TaHfBa<sub>2</sub>O<sub>6</sub> (Fm-3m) by r²SCAN => volume 14.1 Å³/atom
EuPSO<sub>7</sub> (P1) by r²SCAN => volume 14.9 Å³/atom
Li3LaFeN3 (R-3) by r²SCAN+rVV10 => volume 11.6 Å³/atom
YHTe (P6<sub>3</sub>/mmc) by GGA-PBE => volume 19.7 Å³/atom
LiMgAuSn (F-43m) by GGA-PBE => volume 19.1 Å³/atom [observed: volume 16.89 Å³/atom (diffraction)]
FeCuRbF<sub>6</sub> (P1) by r²SCAN+rVV10 => volume 15.0 Å³/atom
Os<sub>3</sub>CoVTa<sub>3</sub> (R-3m) by r²SCAN => volume 15.2 Å³/atom
Yb<sub>3</sub>AsN (Pm-3m) by r²SCAN => volume 20.4 Å³/atom
Cu<sub>2</sub>CaO<sub>4</sub> (I4<sub>1</sub>/a), no spin by GGA-PBE => volume 11.4 Å³/atom
SnLu<sub>3</sub>Li<sub>3</sub>Ge<sub>2</sub> (P-62m) by r²SCAN => volume 19.9 Å³/atom
MnSbF<sub>8</sub> (Cmmm) by r²SCAN+U+rVV10 => volume 12.2 Å³/atom
Sn<sub>2</sub>MnO<sub>6</sub> (P4<sub>2</sub>/mnm) by GGA-PBE => volume 11.5 Å³/atom
Cu4S3 (R-3m) by r²SCAN => volume 16.6 Å³/atom
LaZn3As3 (P63/mmc) by r²SCAN => volume 22.5 Å³/atom [observed: LaZn3As3 (Pnma): volume 21.41 Å³/atom (296 K, diffraction)]
AgYOSe (P4/nmm) by r²SCAN => volume 18.3 Å³/atom
Re<sub>4</sub>Sr<sub>11</sub>O<sub>24</sub> (I4<sub>1</sub>/a) by r²SCAN => volume 14.1 Å³/atom